Calculated properties

Experimentally, unstrained B1 N1 (F-43m) has a volume of 5.91 Å³/atom (diffraction). optB88-vdW gives B1 N1 (P-6m2, hexagonal) (+1% biaxial strain in the (0001) plane) a cell volume per atom of 9 A^3/atom.